crystal  symmetry  case  theory  volume [Å³/atom]  experimental value
InGa2AlSe6  R3, rhombohedral  -2% uniaxial strain along [0001]  PET-MAD-S 1.6 (machine-learned potential)  22.1  -
ScNbSn4  F222, orthorhombic  -  GGA-PBEsol  21.2  -
ZnMnTe2  Pmmm, orthorhombic  +1.5% biaxial strain in the (010) plane  SevenNet-l3i5 (machine-learned potential)  24.2  -
zinc blende ZnS  F-43m  -  Stillinger-Weber (force field)  19.7  volume 19.78 Å³/atom (diffraction)